First-principles data

According to DFT (PBEsol), Ta₃W₃Mo (R3m, no. 160) has a bulk modulus of 266 GPa.

At the DFT (r2SCAN) level, V_Au[0] in AuAg₂ (I4/mmm, no. 139) (27-atom cell) shows a density of states within about 0.4 eV of the Fermi level of 0.253 states/eV per atom.

At the HSE06+SOC level, an ultrathin sheet of NbMo₂Se₆ shows a theoretical widest gap near the Fermi level of 0.775 eV, a theoretical gap between filled and empty levels of 0.514 eV, a largest spin moment on one atom of 0.492 μB and a largest orbital moment on one atom, in size of 0.016 μB.

At the HISS level, Zn₄STe₃ (P1, no. 1) shows a theoretical widest gap near the Fermi level of 2.109 eV and a theoretical gap between filled and empty levels of 2.109 eV.

According to DFT (PBEsol), Zr3PtCu2Al3 (P-62m) (remark: without LO-TO splitting) has a highest zone-center phonon of 357 cm-1.

According to HSE12s, the (010) face of Hg₂SeTe (Pmn2₁, no. 31) (9.0 Å film) has a theoretical smallest direct gap of 1.212 eV.

According to DFT (r2SCAN), W_Mo[0] in W₅Mo₂ (R3̄m, no. 166) (28-atom cell, W-rich) has a formation energy of 0.00 eV.

According to DFT (PBEsol), the (112̄0) face of BaCa₂Mg₂In₂ (R3̄m, no. 166) (10.2 Å film) has a work function of 3.30 eV.

At the DFT (r2SCAN) level, CoOs₃Ga (Cm, no. 8) shows a volume of 13.3 Å³/atom.

According to hybrid DFT (HSE06), the (100) face of InGaNSb (Pmn2₁, no. 31) (11.5 Å film) has an electron affinity of 4.16 eV.

At the r²SCAN+D3(BJ) level, an ultrathin sheet of Ca₂CdI₆ (P3̄1m, no. 162) (2 layers) shows an ionization potential of 6.97 eV.

According to MVS, Zr_Cu[0] in Zr₄CuP (P4/mcc, no. 124) (24-atom cell) has a density of states within about 0.4 eV of the Fermi level of 0.766 states/eV per atom.

At the HLE17 level, a (111) film of Cu2P (about 12 Å thick, with Au for the outermost Cu) (remark: doubtful) shows a work function of 5.29 eV.

According to DFT (r2SCAN), Cu2ZnGeTe4 (I-4) has a theoretical gap between filled and empty levels of 0.026 eV.

At the HSE06+D3 level, InSbSe₃ (Cmc2₁, no. 36) shows a theoretical band gap of 0.79 eV. In experiments on InSbSe3 (α, orthorhombic), the band gap is 1.1 eV.

At the SevenNet-l3i5 (machine-learned potential) level, Au3In2Bi (Cmcm) shows a bulk modulus of 71 GPa.

According to SevenNet-0 (machine-learned potential), an ultrathin sheet of MnPSe₄ (C2/m, no. 12) (1 layer) (remark: doubtful: it includes the strain energy of another functional's geometry) has a formation energy of -0.10 eV/atom.

According to DFT (PBEsol), AgAu₃Al₄S₂Te₆ (P1, no. 1) has a formation energy of -0.32 eV/atom.

At the DFT (r2SCAN) level, the (110) face of Ta₂WMn (P4/mmm, no. 123) (6.6 Å film) (remark: doubtful) shows a surface energy of 2.82 J/m2.

According to rev-vdW-DF2, SiSbS₃ (R3̄, no. 148) has a formation energy of -0.50 eV/atom.

At the DFT (r2SCAN) level, IrRhCo₂Al₄ (P4/mmm, no. 123) (remark: doubtful) shows a volume of 12.5 Å³/atom.

According to DFT (r2SCAN), In2Ge2O7 (Fd-3m) has a volume of 10.5 Å³/atom. In experiments on In2Ge2O7 (C2/m), the volume is 12.54 Å³/atom (diffraction).

According to SevenNet-0 (machine-learned potential), CeU₃B₃C₅ (Pmm2, no. 25) (remark: doubtful: the cell and its end members may not have kept one structure) has an energy of mixing from U4B3C5 and Ce4B3C5 in the Pmm2 structure of 13.30 meV/atom.

According to hybrid DFT (HSE06), PdNi₂Ge₂Si (P4mm, no. 99) has a density of states within about 0.4 eV of the Fermi level of 0.316 states/eV per atom, a shear modulus (Hill average) of 47.30 GPa, a Young's modulus (Hill average) of 128.0 GPa, an elastic constant C11 of 183.7 GPa, an elastic constant C12 of 102.3 GPa and an elastic constant C13 of 123.0 GPa.

At the PBEsol+D3(BJ) level, the (101) face of CaCu₄Zn₄ (I4/m, no. 87) (7.6 Å film) shows a work function of 4.06 eV.

According to hybrid DFT (HSE06), the (111) face of fcc cobalt metal (4.0 Å film) (remark: doubtful: it includes the strain energy of another functional's geometry) has a surface energy of 2.26 J/m2. Experimentally, Co (Fm-3m) has a mean surface energy of 1.95 J/m² (solid-vapour, near melting point).

According to rev-vdW-DF2, an ultrathin sheet of copper dioxide (R3̄m, no. 166) (1 layer) has a cleavage energy of 0.48 J/m2.

According to hybrid DFT (HSE06), the (010) face of calcium dioxide (Pna2₁, no. 33) (7.2 Å film) has a theoretical band gap of 3.96 eV.

At the MACE-MPA-0+D3(BJ) (machine-learned potential) level, V_Mo[0] (site 3 of 4) in Mo₄S₇Te (P3m1, no. 156) (36-atom cell, from the pure elements) (remark: doubtful) shows a formation energy of 5.49 eV.

At the PET-OMat-S (machine-learned potential) level, KNa₂CrO₄ (I4̄2m, no. 121) shows a volume of 15.7 Å³/atom.

At the hybrid DFT (HSE06) level, In_Sb (site 2 of 2) in GST-124 (R3m, no. 160) (1 in 8) shows a theoretical widest gap near the Fermi level of 0.402 eV and a theoretical gap between filled and empty levels of 0.402 eV.

According to hybrid DFT (HSE06), the (10-10) surface of La2Fe3 (P-3m1) (10.5 Å film) (remark: doubtful: it includes the strain energy of another functional's geometry) has a surface energy of 1.07 J/m2.